Computed values

| Compound | Symmetry | System | measured | Theory | Remark | Result |
|---|---|---|---|---|---|---|
| Mo3WS8 | Imm2 | - | - | DFT-LDA | doubtful | electron band mass 0.62 m₀ |
| magnesium zinc oxide MgZn5O6 | P-4m2 | ε_[100] = +0.75%, uniaxial | - | GGA-PBE | - | c-axis length 13.72 Å; density 5.009 g/cc; ⟨dNN⟩ 2.000 Å; minimum first-shell distance around Zn 2.003 Å; maximum first-shell bond length around zinc 2.008 Å; mean transverse normal strain -0.259 % |
| intermetallic TiPdAgIn | F-43m | - | - | GGA-PBEsol | - | ΔEf -0.24 eV per atom |
| copper gallium selenide CuGaSe2 | P4/mmm | ε_[001] = -1.5%, uniaxial | unstrained CuGaSe2 (chalcopyrite, I-42d): band gap = 1.67 eV (direct) | DFT-LDA | - | computed band gap 0.00 eV |
| GeSi5 | Imm2 | +2% uniaxial strain along [001] | - | Tersoff (force field) | - | wavenumber of the lowest-lying optical phonon at the Brillouin zone centre (negative if imaginary) 170.0 cm⁻¹ |
| calcium zirconium tin oxide Ca2ZrSnO6 | P4/mmm | with the lattice vectors of Pb2ZrSnO6 | - | PBE0@PBE | - | computed band gap 4.40 eV |
| copper chromium sulfide CuCrS2 | R3m | -1% biaxial strain parallel to (0001) | - | GGA-PBEsol | - | magnetization M 0.75 Bohr magnetons per atom |
| Sn2GePb | R3m | - | - | GGA-PBE | - | density of states within about 0.2 eV of the Fermi energy 0.171 states/eV per atom |
| palladium aluminum germanide PdAl2Ge2 | P-3m1 | - | - | PET-OMat-S (machine-learned potential) | without LO-TO splitting | maximum zone-center phonon frequency (no LO-TO splitting) 264 cm⁻¹ |
| neodymium telluride NdTe | Fm-3m | - | volume = 30.50 Å³/atom (diffraction) | r²SCAN | - | atomic volume 33.3 Å3/atom |
| Si6C5Ge | R3 | - | - | HSE06@PBE | - | computed minimum vertical band gap 2.505 eV |
| barium titanium oxide Ba2TiO4 | I4/mmm | with the lattice vectors of Sr2TiO4 | - | GGA-PBEsol | without LO-TO splitting | maximum zone-center phonon frequency (no LO-TO splitting) 618 cm⁻¹ |